With PBEsol, we obtain for Sn4TeSe3 (Pm-3m) a bulk modulus of 55 GPa.
With PBEsol, we obtain for ordered Ga0.5In0.5N (P3m1, No. 156) a theoretical band gap of 0.2 eV. When Ga0.5In0.5N (alloy, wurtzite, P63mc) is measured, the band gap is 1.75 eV (film, 295 K, optical absorption).
With PBEsol, we obtain for yttrium palladium silicide (YPd2Si2) (I4/mmm, No. 139) an elastic constant C33 of 235.4 GPa, an elastic constant C44 of 72.26 GPa, a Poisson's ratio (Hill average) of 0.322, a longitudinal speed of sound in a polycrystal of 5.582 km/s, a transverse speed of sound in a polycrystal of 2.857 km/s and an elastic Debye temperature of 373.3 K.
Calculations on wurtzite BP (P63mc) with PBEsol yield a density of 3.004 g/cm³, a mean distance to the nearest neighbour of 1.952 Å, a lattice constant a of 3.180 Å, a lattice constant c of 5.275 Å and a shortest distance from B to another atom of 1.952 Å. Measurements on BP (sphalerite, F-43m) find a density of 2.9 g/cm³ (low-temperature form).
Calculations on intermetallic TiNbMoRh (F-43m, No. 216) with SevenNet-0 (machine-learned potential) yield an energy of formation of -0.4 eV/atom.
Calculations on intermetallic NiCuAl2 (P4/mmm, No. 123) (at the lattice parameters of PtCuAl2) with PBE yield a net moment of 0.0 μB/atom.
Calculations on Zn2AuGe (F-43m) with PET-OMat-S (machine-learned potential) (remark: doubtful: the cell is unstable against strain in DFT) yield an elastic constant C11 of 60.29 GPa, an elastic constant C12 of 87.63 GPa and an elastic constant C44 of -12.77 GPa.
Calculations on Rb2Sb2Al2O7 (P-3m1, No. 164) (at the lattice parameters of K2Sb2Al2O7) with WC yield a theoretical smallest direct gap of 3.551 eV.